{"formula": "rhombohedral InAu5", "sg": "#155", "xc": "SevenNet-l3i5 (machine-learned potential)", "volume [Å³ per atom]": 18.8}
{"formula": "Li2CaMgBr6", "sg": "R3", "xc": "PBEsol", "volume [Å³ per atom]": 25.3}
{"formula": "monoclinic ordered Pb2CdTe0.5S0.5Se2", "sg": "#5", "xc": "HSE06", "volume [Å³ per atom]": 27.8}
{"formula": "tetragonal ZnAuNi2", "sg": "#139", "xc": "r2SCAN", "volume [Å³ per atom]": 12.9}
{"formula": "Ni3AgAl4", "sg": "Im-3m", "xc": "GAM", "volume [Å³ per atom]": 13.2}
{"formula": "monoclinic BiSnCsI5Br", "sg": "#9", "xc": "PET-OMAD-S+D3(BJ) (machine-learned potential)", "volume [Å³ per atom]": 38.2}
{"formula": "RuIr3", "sg": "R-3m", "xc": "r2SCAN", "volume [Å³ per atom]": 14.1}
{"formula": "monoclinic ordered CaMg0.5Hg1.5O3", "sg": "#12", "xc": "PBEsol", "volume [Å³ per atom]": 15.7}
{"formula": "monoclinic ordered Cd0.8Zn0.2S0.8Te0.2", "sg": "#5", "xc": "r2SCAN", "volume [Å³ per atom]": 25.9}
{"formula": "rock-salt scandium monosulfide", "sg": "#225", "xc": "PET-OMat-S (machine-learned potential)", "volume [Å³ per atom]": 17.8, "experimental value": "volume = 17.23 Å³/atom (diffraction)"}
{"formula": "SrAl2Po4", "sg": "I422", "xc": "PBEsol", "volume [Å³ per atom]": 34.4}
{"formula": "monoclinic VK2Br6", "sg": "#12", "xc": "r2SCAN+D3(BJ)-ATM", "volume [Å³ per atom]": 29.8}
{"formula": "rhombohedral NiPtHf2Si2", "sg": "#160", "xc": "HSE06", "volume [Å³ per atom]": 17.3}
{"formula": "hexagonal copper germanide", "sg": "#194", "xc": "HSE06", "volume [Å³ per atom]": 12.8}
{"formula": "orthorhombic ordered In0.8Al0.2P0.6As0.4", "sg": "#44", "xc": "PBEsol", "volume [Å³ per atom]": 25.4}
{"formula": "orthorhombic barium vanadium sulfide", "sg": "#20", "xc": "r2SCAN", "volume [Å³ per atom]": 22.4, "experimental value": "volume = 21.73 Å³/atom (diffraction)"}
{"formula": "rhombohedral Bi2CuCs5", "sg": "#166", "xc": "PBEsol+D3(BJ)", "volume [Å³ per atom]": 40.5}
{"formula": "orthorhombic CoLa3", "sg": "#62", "xc": "SevenNet-0 (machine-learned potential)", "volume [Å³ per atom]": 30.0}
{"formula": "tetragonal lutetium pyrosilicate", "sg": "#96", "xc": "SevenNet-0 (machine-learned potential)", "volume [Å³ per atom]": 11.8, "experimental value": "volume = 11.70 Å³/atom (293 K, diffraction)"}
{"formula": "triclinic ordered SbTeSe0.75S0.25", "sg": "#1", "xc": "PET-OMAD-S+D3(BJ) (machine-learned potential)", "volume [Å³ per atom]": 26.2}
{"formula": "monoclinic ordered Sn0.5Ge0.5Se0.625Te0.375", "sg": "#6", "xc": "rev-vdW-DF2", "volume [Å³ per atom]": 27.4}
{"formula": "ScVO3", "sg": "Pnma", "xc": "MACE-MPA-0 (machine-learned potential)", "volume [Å³ per atom]": 10.8}
{"formula": "orthorhombic Ag3Ni5", "sg": "#65", "xc": "PBEsol", "volume [Å³ per atom]": 12.7}
{"formula": "trigonal Sn2MgCa2BaO8", "sg": "#147", "xc": "MACE-MPA-0 (machine-learned potential)", "volume [Å³ per atom]": 15.1}